Fe6GaGe2 (P-62m) / PBEsol+DMFT / computed electronic band gap 0.0 eV
V2MoNi (P4/mmm) / r2SCAN / computed electronic band gap 0.0 eV
W2CoPd2Si4 (P3m1, no. 156) / PBEsol / computed electronic band gap 0.0 eV
ZrRuSi (Pnma), +2.4% uniaxial strain along [001] / HSE06 / computed electronic band gap 0.0 eV [experiment: unstrained ZrRuSi (Fe2P type, P-62m): band gap = 0 eV (a metal, no gap)]
Mg2MoInO6 (R3, no. 146), ε_biax = -1% in the (0001) plane / HSE06 / computed electronic band gap 0.0 eV
ordered Zr0.75Ti0.25S2 (R-3m, no. 166), at 1 GPa / HSEsol / computed electronic band gap 1.0 eV
Zr2PbC (P63/mmc) / r2SCAN+SOC / computed electronic band gap 0.0 eV
Pd2AuCuSn4 (P312, no. 149) / HSE06 / computed electronic band gap 0.0 eV
C2N2Te2 (P212121, no. 19) / optB88-vdW / computed electronic band gap 1.8 eV
BaTi2PbO6 (P4/mmm, no. 123) / LDA / computed electronic band gap 1.8 eV
C4H12F2CuN20 (P4nc) / PBEsol+SOC / computed electronic band gap 0.9 eV
KNi2Se2 (I4/mmm, no. 139) / PBEsol / computed electronic band gap 0.0 eV [experiment: band gap = 0 eV (a metal, no gap)]